aluminum indium nitride (Al5InN6) (space group P31m, #157) / HSE06@PBE / computed band gap: 4.34 eV
Mn4Ni3Pd intermetallic (space group Im-3m, #229), +3% biaxial strain parallel to (111) / DFT (PBE) / computed band gap: 0.00 eV
SiO2 (silica) (space group C2, #5), shear strain of +3.6% between the [100] and [010] directions / DFT (PBEsol) / computed band gap: 5.73 eV; vs expt.: unstrained SiO2 (quartz, P3121): band gap 9.3 eV (single crystal, 298 K, indirect)
K2GaBO4 (space group F-43m, #216), under 2.5 GPa / DFT (PBEsol) / computed band gap: 3.50 eV
FeS (space group Fm-3m) / HSEsol (remark: not the ground state) / computed band gap: 0.00 eV; vs expt.: FeS (phase not stated): band gap 0.1 eV
SnGeSSe, atomically thin sheet, ε_biax = +4% in plane / DFT-LDA / computed band gap: 1.29 eV
wurtzite aluminum nitride, shear strain of +3.6% between the [0001] and [11-20] directions / DFT-LDA / computed band gap: 4.30 eV; vs expt.: unstrained AlN (2H, P63mc): band gap 6.2 eV (300 K)
In3GaSe2S2 (space group P3m1, #156), +3% biaxial strain parallel to (0001) / hybrid DFT (HSE06) (remark: doubtful: the step to a band edge, which was taken from another method's bands, may not hold here) / computed band gap: 0.73 eV
GeSiO4 (space group P2, #3) / DFT-LDA / computed band gap: 4.17 eV
AlBP2 (space group P3m1, #156) / hybrid DFT (HSE06) / computed band gap: 1.20 eV
cesium sodium chloride (CsNaCl2) (space group Cmcm, #63) / HSE06@PBE / computed band gap: 5.94 eV
Ga2TeSe (space group P63mc, #186) / GW (G0W0@PBE) / computed band gap: 1.14 eV; vs expt.: GaTe0.5Se0.5 (alloy, monoclinic, C2/m): band gap 1.8 eV (nanostructure, photoluminescence)
K2S (potassium sulphide) (space group Fm-3m, #225) / PBE0@PBE / computed band gap: 4.26 eV
barium titanium tin oxide (Ba2TiSnO6) (space group P4/mmm, #123) / hybrid DFT (HSE06) / computed band gap: 3.91 eV
Ta4AlC3 (space group P63/mmc) / DFT (PBEsol) / computed band gap: 0.00 eV; vs expt.: band gap 0 eV (β, metallic, no gap)
CSi7 (space group I-42m, #121) / DFT (PBE) / computed band gap: 0.38 eV
zinc gallium aluminum oxide (Zn2GaAl3O8) (space group Cm, #8) / DFT (PBEsol) / computed band gap: 2.12 eV
indium gallium oxide (InGa3O6) (space group R3, #146), -1.5% biaxial strain parallel to (0001) / HSE06@PBE / computed band gap: 4.25 eV; vs expt.: (In0.25Ga0.75)2O3 (alloy): band gap 4.55 eV (film)
vanadium molybdenum phosphide (VMo3P4) (space group Pmm2, #25), uniaxial [001] strain of +2% / DFT (PBEsol) / computed band gap: 0.00 eV
BiNbSe4, sheet, -1.5% uniaxial strain in its plane, at right angles to a shortest lattice vector / DFT-LDA / computed band gap: 0.00 eV
indium gallium aluminum sulfide (In2GaAlS6) (space group P-6m2, #187), under 1 GPa / HSE06@PBE / computed band gap: 1.38 eV
thortveitite-type indium germanate (space group C2/m, #12), ε_biax = +3.6% in the (010) plane, all other strains zero / HSE06@PBE / computed band gap: 2.83 eV; vs expt.: unstrained In2Ge2O7 (C2/m): band gap 4.43 eV
wurtzite zinc sulphide (space group P63mc, #186), -1% biaxial strain parallel to (0001) / PBEsol+D3(BJ) / computed band gap: 1.95 eV; vs expt.: unstrained ZnS (P63mc): band gap 3.87 eV
gallium aluminum nitride (Ga2AlN3) (space group Cm, #8) / DFT (r2SCAN) / computed band gap: 3.05 eV; vs expt.: Ga2AlN3 (alloy, P63mc): band gap 4.09 eV (film, photoluminescence peak)